Calculated properties

- BAs(110) (F-43m) deposited on ScAlN2(110) (Pmc2_1) [wurtzite (10-10)]: r2SCAN+rVV10 work of separation 2.46 J/m², shortest distance across 1.54 Å, interface dipole 2.96 eV
- Fddd Ag2SeO4(001) on P-3m1 ZrSe2(0001): r2SCAN+rVV10 work of separation 0.307 J/m², shortest distance across 2.93 Å, interface dipole 0.787 eV
- Na3CuTa4O12 (P42/nmc), (110) surface: DFT (r2SCAN) surface energy 1.29 J/m2
- ZnS(10-10) (P6_3mc) [4H polytype] deposited on Bi2O2Se(101) (I4/mmm): r2SCAN+rVV10 work of separation 0.622 J/m², shortest distance across 2.42 Å, interface dipole 0.986 eV
- Ti(0001) (P6_3/mmc) deposited on CaWO4(101) (I4_1/a): r2SCAN+rVV10 (remark: this method failed a lab check: work of separation) work of separation 2.34 J/m²
- SrSe(100) (Fm-3m)/RbTbSe2(10-14) (R-3m) stack: r2SCAN+rVV10 with HSE06 band edges (remark: 4f levels left out) valence offset (film less substrate) -0.249 eV, conduction offset (film less substrate) 0.153 eV
- Y5Ge3/Si(100): r2SCAN with HSE06 band edges electron barrier 0.0582 eV, hole barrier 1.06 eV
- Zn0.5Cd0.5S/In0.125Al0.875P on GaAs0.25P0.75(110): HSE06 with spin–orbit coupling (remark: this method failed a lab check: barrier for electrons) electron barrier from the first layer into the second 0.184 eV
- SrO(100) (Fm-3m)/Ca3BN3(110) (P4/mmm) stack: r2SCAN+rVV10 with HSE06 band edges valence offset (film less substrate) -2.84 eV, conduction offset (film less substrate) 0.640 eV
- YOF(0001) (R-3m)/BiO2(111) (C2/c) stack: r2SCAN+rVV10 with HSE06 band edges valence offset (film less substrate) 0.297 eV, conduction offset (film less substrate) 4.65 eV
- LiCoO2(10-14) (R-3m) deposited on CdTe(110) (F-43m): r2SCAN+rVV10 work of separation 0.375 J/m², shortest distance across 2.31 Å, interface dipole -0.189 eV
- Y4RuAs3 (Pm-3m), (211) surface: DFT (r2SCAN) (remark: perhaps lowered by a distortion) surface energy 0.97 J/m2
- Mo0.75W0.25Se2 on PtSeTe: r2SCAN+rVV10 with HSE06 band edges (remark: this method failed a lab check: barrier for holes) hole barrier from the lower sheet into the upper 0.620 eV
- ZrSi3 (Cmcm, No. 63): DFT (r2SCAN) formation energy -0.39 eV/atom
- Pnma CaTiO3(010) on P-1 HfZrO4(001) [baddeleyite (001)]: r2SCAN+rVV10 work of separation 2.36 J/m², shortest distance across 1.99 Å, interface dipole 0.539 eV
- CuAl(11-2) (C2/m) deposited on NaBr(100) (Fm-3m): r2SCAN+rVV10 (remark: this method failed a lab check: work of separation) work of separation 0.411 J/m²
- Al2Si8C9O (P2_1, No. 4): r2SCAN+rVV10 bulk modulus 213 GPa
- Pa-3 ZnSe2(100) on Fm-3m SnTe(100): r2SCAN+rVV10 with HSE06 band edges valence offset (film less substrate) -1.29 eV, conduction offset (film less substrate) 0.106 eV
- monolayer MgAl2S4 stacked on monolayer MoO3: HSE06 with r2SCAN's spin-orbit shift (remark: unreliable, as it has next to no gap) computed lower sheet's gap 3.04 eV, computed upper sheet's gap 3.02 eV
- eta-manganese(II) nitride: r2SCAN+rVV10 largest atomic moment 3.36 μB, magnetisation 0.00 T, size of the spin polarisation at Fermi level 0.00 %, lead of parallel spins over the best other order -258 meV per magnetic atom [experiment: ordered moment 3.4 μB (for Mn, 11 K, neutron powder diffraction)]
- P63/mmc NbSe2(0001) on Pnma TlF3(010): r2SCAN+rVV10 with HSE06 band edges (remark: this method failed a lab check: a barrier's change between two metals on one substrate) electron barrier -0.271 eV, hole barrier 3.51 eV
- ZrSiO4(100) (I4_1/amd)/CuInO2(01-12) (R-3m) stack: r2SCAN+rVV10 with HSE06 band edges valence offset (film less substrate) -2.32 eV, conduction offset (film less substrate) 2.48 eV
- Fe5Co4Al (P4/mmm, No. 123): DFT (r2SCAN) density 7.85 g/cm³, energy above competing phases 14 meV/atom, cohesive energy 4.82 eV/atom, states at Fermi level 0.32 per eV per atom
- In(101) (I4/mmm) deposited on CoAsS(010) (Pca2_1): r2SCAN+rVV10 (remark: this method failed a lab check: work of separation) work of separation 0.915 J/m²
- BN(0001) (P6_3/mmc)/CdSe(0001)A (P6_3mc) stack: r2SCAN+rVV10 with HSE06 band edges valence offset (film less substrate) -0.560 eV, conduction offset (film less substrate) 3.50 eV
- Co2Si(101) (Pnma) deposited on BAs(110) (F-43m): r2SCAN+rVV10 shortest distance across 1.82 Å, interface dipole 0.0299 eV
- Au(100) (Fm-3m) deposited on CdTe(100) (F-43m): r2SCAN+rVV10 shortest distance across 2.71 Å, interface dipole -0.461 eV
- Fm-3m Ar(100) on R-3c InBO3(10-14): r2SCAN+rVV10 work of separation 0.172 J/m², shortest distance across 3.13 Å, interface dipole -0.407 eV
- rhombohedral indium oxide: DFT (r2SCAN) formation energy -1.83 eV/atom [experiment: formation enthalpy -925.92 kJ/mol (α, 298 K)]
- Ti5Si3(10-10) (P6_3/mcm) deposited on InF3(10-14) (R-3c): r2SCAN+rVV10 shortest distance across 1.99 Å, interface dipole -3.31 eV
- PbS(111) (Fm-3m)/Zn2SiO4(21-31) (R-3) stack: r2SCAN+rVV10 with HSE06 band edges valence offset (film less substrate) 3.09 eV, conduction offset (film less substrate) -1.32 eV
- Ti(0001) (P6_3/mmc)/MoSe2(0001) (P6_3/mmc) contact, lattice match 2: r2SCAN+rVV10 with HSE06 band edges (remark: this method failed a lab check: a barrier's change between two metals on one substrate) electron barrier 0.583 eV, hole barrier 0.818 eV